Computed values

1. NbMoS2Se2 (P3m1), under biaxial strain of +1.6% in the (0001) plane, other dimensions fixed: PBE+D3(BJ) DOS within ~0.2 eV of EF 0.484 states/eV per atom, energy difference ΔE with respect to the unstrained lattice 6.374 meV/atom, mean in-plane stress σ∥ (positive = tensile) 3.493 GPa
2. AgAl3 (P4/mmm): LDA DOS within ~0.2 eV of EF 0.366 states/eV per atom
3. Fe2CoPdNi4 (C2/m), -1.5% uniaxial strain along [010]: GGA-PBE DOS within ~0.2 eV of EF 0.745 states/eV per atom, spin polarization around the Fermi energy -59.23 %, maximum atom-resolved spin moment 2.906 μB, energy difference ΔE with respect to the unstrained lattice 1.199 meV/atom, uniaxial stress σ (positive in tension) -2.112 GPa
4. KCu3MnS4 (P-43m): revPBE DOS within ~0.2 eV of EF 0.630 states/eV per atom, spin polarization around the Fermi energy 99.96 %, maximum atom-resolved spin moment 2.891 μB
5. SnGe (I-4m2), under biaxial strain of -0.5% in the (110) plane: GGA-PBE DOS within ~0.2 eV of EF 0.453 states/eV per atom, average band velocity magnitude at EF 12.24 10⁵ m/s, energy difference ΔE with respect to the unstrained lattice 0.538 meV/atom, mean in-plane stress σ∥ (positive = tensile) -0.597 GPa
6. Ga2NP (P-3m1), lattice fixed to that of Al2NP: LDA DOS within ~0.2 eV of EF 0.275 states/eV per atom, average band velocity magnitude at EF 10.73 10⁵ m/s
7. TiMo3N2 (Imm2): GGA-PBE DOS within ~0.2 eV of EF 0.383 states/eV per atom
8. β-MnO2 (P4_2/mnm): LDA DOS within ~0.2 eV of EF 0.369 states/eV per atom, maximum atom-resolved spin moment 2.126 μB [lab value: ordered moment = 2.34 μB (for Mn)]